First-principles data

Cr2 Hf1 O8 in #164 was studied in DD-r2SCANH with spin-orbit coupling, where its calculated band gap equals 4.2 eV.

Within r2SCAN+rVV10, Sn(SO4)F2 in P21/c is found to have a CB to CB+1 separation ΔE at the CBM k-point of 1.23 eV, a smallest energy separation to the next band among states near the valence band maximum of 0.00 eV, a hole effective mass in the lightest direction of 5.44 m₀, an effective hole mass mh* along the direction of largest mass of 18.48 m₀, a depth of the highest opposite-spin valence state below the valence band maximum of 0.00 eV and a separation ΔE between the top valence band and the next lower band at the hole band edge of 0.10 eV.

Within r2SCAN meta-GGA, LaIrO4 in P21/c (remark: the magnetic order is undecided) is found to have a net magnetization of 0.0 Bohr magnetons per atom.

Within vdW-DF-cx, Bi4 O13 Sr3 in #160 is found to have a formation energy from the elements of -1.5 eV/atom.

Within HSE06 hybrid DFT, H5 K3 Zn1 in #140 is found to have a calculated lowest direct bandgap of 4.85 eV.

Cr2 O5 Te1 in #2 (start: r²SCAN) was studied in DFT (r2SCAN), where its starting DFT (r2SCAN) gap for G0W0 equals 1.42 eV.

Within r2SCAN+rVV10, Ba5 F2 O4 in #164 is found to have a bulk modulus of 73 GPa.

Within HSE06 hybrid DFT, AgSiBO4 in R3c is found to have a calculated lowest direct bandgap of 2.74 eV, a calculated band gap in the presence of spin-orbit coupling of 2.65 eV, a density of 3.97 g cm⁻³ and a ΔE vs. competing phases of 71 meV/atom.

Within r2SCAN meta-GGA, Pt1 S1 in #84 is found to have a net magnetization of 0.0 Bohr magnetons per atom.

Within r2SCAN+rVV10, Bi4In2S9 in P-3c1 is found to have a formation energy from the elements of -0.5 eV/atom.

a (100)-oriented Pt7 Ta1 surface in #123 was studied in r2SCAN meta-GGA, where its electron work function equals 5.2 eV.

Within HSE06 hybrid DFT, Ba1 O3 Pd1 in #194 is found to have a calculated lowest direct bandgap of 1.64 eV.

Within r2SCAN+rVV10, β-PbO2 in P42/mnm is found to have a mean atomic volume of 14 Å3/atom. When PbO2 (P42/mnm) is measured, the volume is 13.88 Å³/atom (diffraction).

Within HSE06 hybrid DFT, β-ZnP2 is found to have a calculated band gap of 1.4 eV. Experiment gives it a band gap of 1.6 eV (black modification (type 2), single crystal, 2 K, from D exciton series, E perpendicular to c).

The (001) surface of Pd7Se4 in P21212 was studied in RPBE, where its DFT-RPBE adsorption energy E_ads of H equals -0.14 eV, its adsorption energy of CO calculated with the RPBE functional equals -0.58 eV and its RPBE ΔΔE_ads (H − CO) equals 0.44 eV.

In1 Pt1 Sn1 in #129 was studied in r2SCAN meta-GGA, where its density equals 10.69 g cm⁻³, its ΔE vs. competing phases equals 14 meV/atom, its cohesive energy equals 4.32 eV/atom and its density of states at the Fermi energy equals 0.31 per eV per atom.

CoB in Cmcm was studied in r2SCAN meta-GGA, where its mean atomic volume equals 8 Å3/atom. Experiment gives CoB (Pnma) a volume of 7.86 Å³/atom (diffraction).

Within r2SCAN+rVV10, In1 Mo3 Te3 in #176 is found to have a density of 7.35 g cm⁻³, a ΔE vs. competing phases of -9 meV/atom and a cohesive energy of 4.30 eV/atom.

Within DFT (PBEsol), Re5RuAl7 in P4/nmm is found to have a modulus of rigidity (G) of 150 GPa and an elastic modulus of 366 GPa.

Within r2SCAN meta-GGA, a (112)-oriented Co5 Ir2 surface in #12 is found to have an electron work function of 5.2 eV.

Within HSE06 hybrid DFT, I1 In1 in #63 is found to have a calculated band gap of 1.4 eV.

Within r2SCAN+U, Cu1 O2 in #61 is found to have a max. atomic moment of 0.63 Bohr magnetons, a saturation magnetic polarisation Js of 0.00 T and an E(lowest non-FM order) − E(FM) of -38 meV per magnetic atom.

Within r2SCAN meta-GGA, Ca1 Gd3 N8 Tb4 in #65 is found to have a density of 8.66 g cm⁻³, a ΔE vs. competing phases of 27 meV/atom and a density of states at the Fermi energy of 0.21 per eV per atom.

chalcopyrite CdSnP2 in I-42d was studied in an optimally tuned hybrid (PBE-based), where its tuned percentage of short-range HF exchange equals 20.2 % and its spread of the WF selected for tuning equals 3.76 Å².